Calculations on O10PdPtS4 [P-1] with rVV10 yield an average volume per atom of 14.7 A^3/atom.
Calculations on dolomite-type B2BaO6Sn with WC yield an average volume per atom of 13.0 A^3/atom.
In the lab, Sn (I41/amd) shows a volume of 27.06 Å³/atom (298 K, diffraction). Calculations on Sn [Fm-3m] with DFT-PBE yield an average volume per atom of 28.6 A^3/atom.
With PBE+U, we obtain for Al6Cu6Gd [Immm] an average volume per atom of 14.8 A^3/atom.
With SevenNet-l3i5 (machine-learned potential), we obtain for Ag2CuMo2 [I4mm] an average volume per atom of 15.4 A^3/atom.
With EAM (force field), we obtain for CoFeNi2 [I-4m2] an average volume per atom of 11.1 A^3/atom.
With r2SCAN+rVV10, we obtain for InN2Sc [P4/mmm] (at 1.5 GPa) an average volume per atom of 12.0 A^3/atom.
Calculations on In2ClI [Amm2] (+0.75% uniaxial strain along [010]) with DFT (LDA) yield an average volume per atom of 30.5 A^3/atom.
With DFT-r2SCAN, we obtain for N3O4Sc3Si2 [I-4m2] (at 10 GPa) an average volume per atom of 9.1 A^3/atom.
Calculations on Cr2Mo [Fd-3m] with DFT-PBEsol yield an average volume per atom of 12.7 A^3/atom.
Calculations on InAlPAs [R3m] with PET-MAD-S 1.6 (machine-learned potential) yield an average volume per atom of 24.3 A^3/atom.
Calculations on MoNbS4 [P-6m2] (+0.75% uniaxial strain along [11-20]) with GFN1-xTB (tight binding) yield an average volume per atom of 17.1 A^3/atom.
With PBE+D3(BJ), we obtain for 2H-SSeW an average volume per atom of 18.6 A^3/atom.
Calculations on AuCu3Sn4 [C2/m] with MACE-MPA-0 (machine-learned potential) yield an average volume per atom of 20.5 A^3/atom.
In the lab, InRh (Pm-3m) shows a volume of 16.32 Å³/atom (diffraction). With DFT-PBEsol, we obtain for B2 InRh an average volume per atom of 16.2 A^3/atom.
In experiments on LaH2 (Fm-3m), the volume is 15.17 Å³/atom (diffraction). Calculations on fluorite-type lanthanum dihydride with optB88-vdW yield an average volume per atom of 15.0 A^3/atom.
With DFT (LDA), we obtain for ZrSnSe4 [P2/m] (-1.5% biaxial strain in the (100) plane) an average volume per atom of 23.9 A^3/atom.
Calculations on Hf2O8SiTi [I-4m2] with DFT (LDA) yield an average volume per atom of 11.1 A^3/atom.
Experiment gives InN (P63mc) a volume of 15.39 Å³/atom (diffraction). With DFT-PBE, we obtain for hexagonal indium mononitride an average volume per atom of 16.3 A^3/atom.
In experiments on Ge (P43212), the volume is 20.45 Å³/atom (diffraction). Calculations on germanium [P4_32_12] with DFT-PBEsol yield an average volume per atom of 20.5 A^3/atom.
With PET-MAD-S 1.6 (machine-learned potential), we obtain for AuPdSn8 [C222] (-1.5% biaxial strain in the (001) plane) an average volume per atom of 24.5 A^3/atom.
Calculations on Al2SSe [P-6m2] with SevenNet-0+D3(BJ) (machine-learned potential) yield an average volume per atom of 22.8 A^3/atom.
With DFT-PBE, we obtain for AuPb2Sn2 [Aea2] an average volume per atom of 28.3 A^3/atom.
In the lab, BaH2 (Pnma) shows a volume of 18.54 Å³/atom (diffraction). With MACE-MPA-0+D3(BJ) (machine-learned potential), we obtain for BaH2 [P63/mmc] an average volume per atom of 16.6 A^3/atom.